Computed values

We ran r²SCAN+rVV10 on cobalt phosphosulphide (CoPS) [P2₁3, cubic] and found that its atomic volume is 13.0 Å³/atom. When Ba₂Ga [I4/mmm, tetragonal] is calculated with DFT-r2SCAN, the atomic volume is 44.0 Å³/atom. When HfO2 [Pmn21] is calculated with MACE-MPA-0+D3(BJ) (machine-learned potential), the atomic volume is 11.1 Å³/atom. In experiments on HfO2 (P21/c), the volume is 11.53 Å³/atom (diffraction). We ran DFT-PBEsol on HfNiVZr [P4mm, tetragonal] and found that its atomic volume is 16.4 Å³/atom. We ran r²SCAN+rVV10 on FrRb₃Te₂ [P4̄m2, tetragonal] and found that its atomic volume is 53.5 Å³/atom. We ran MACE-MPA-0 (machine-learned potential) on ZnCrF6 [R-3] (-2.4% uniaxial strain along [0001]) and found that its atomic volume is 13.7 Å³/atom. We ran PET-MAD-S 1.6 (machine-learned potential) on InLiSSe [I2₁2₁2₁, orthorhombic] (-1.5% uniaxial strain along [100]) and found that its atomic volume is 24.4 Å³/atom. When CdHg₄Te₅ [Imm2, orthorhombic] is calculated with DFT-PBEsol, the atomic volume is 34.4 Å³/atom.